Formula & Space group & System & Method & Remark & Result & lab value \\
\hline
α-germanium monotelluride & - & +2% biaxial strain in the (0001) plane, other dimensions held & PBEsol & - & computed lowest direct bandgap 0.564 eV & - \\
ZrSiC$_2$ & P3m1 & - & PET-OMAD-S (machine-learned potential) & - & ΔE$_f$ 0.0 eV per atom & - \\
NbTiN$_2$ & P3m1 & - & r2SCAN & - & computed electronic band gap 0.0 eV & - \\
MoRuN$_2$ & P$\bar{3}$m1 & - & PET-OMat-S (machine-learned potential) & - & stiffness matrix element C44 189.7 GPa; Voigt-Reuss-Hill Poisson ratio ν$_{VRH}$ 0.334; polycrystalline P-wave velocity 6.992 km/s; shear sound speed (polycrystalline) 3.491 km/s; Debye temperature Θ$_D$ from the average sound velocity 542.6 K & - \\
TiSi$_2$C$_3$ & P3m1 & - & MACE-MPA-0 (machine-learned potential) & - & ΔE$_f$ -0.1 eV per atom & - \\
CdBa$_3$F$_8$ & Pm & - & PBE & - & volume per atom 18 Å³ per atom & - \\
Pb$_2$SnS$_3$ & I4/mmm & - & AM05+SOC & - & volume per atom 25 Å³ per atom & - \\
VMoS2Se2 & P-6m2 & at 1.5 GPa & PBE+D3(BJ) & - & unit-cell edge length a 3.190 Å; c-axis length 12.04 Å; ρ$_{calc}$ 5.775 g/cm^3; ⟨d$_{NN}$⟩ 2.429 Å; distance from selenium to the closest atom in its first coordination shell 2.453 Å; longest Se bond length in the first coordination shell 2.453 Å & - \\
pyrochlore Y2Ge2O7 & Fd-3m & -1.2% uniaxial strain along [111] & LAK & - & conduction-band effective mass 0.35 m₀ & - \\
Al$_{10}$W$_3$NbTi$_2$ & P4mm & +3% biaxial strain in the (110) plane & PBE & - & DOS within ~0.4 eV of E$_F$ 0.521 states/eV per atom & - \\
ordered Cd$_{0.75}$Zn$_{0.25}$S & P$\bar{4}$3m & - & PBE & - & unit-cell edge length a 5.809 Å; ρ$_{calc}$ 4.497 g/cm^3; ⟨d$_{NN}$⟩ 2.450 Å & - \\
ordered Ge$_{0.8125}$Si$_{0.1875}$ & Cm & - & PET-OMAD-S (machine-learned potential) & - & volume per atom 22 Å³ per atom & - \\
MoNbN$_2$ & P4/mmm & - & PBEsol & - & volume per atom 10 Å³ per atom & - \\
ScTeCl & - & sheet, -2% uniaxial strain along a shortest lattice vector & LDA & - & E$_{vac}$ − E$_{CBM}$ 5.1 eV & - \\
InScN2 & P3m1 & -1% uniaxial strain along [1-100] & rev-vdW-DF2 & doubtful & harmonic mean of the directional hole effective masses 0.509 m₀ & - \\
alpha-quartz beryllium fluoride & P3$_1$21 & - & MACE-MPA-0+D3(BJ) (machine-learned potential) & - & volume per atom 12 Å³ per atom & volume 11.21 Å³/atom (100 K, diffraction) \\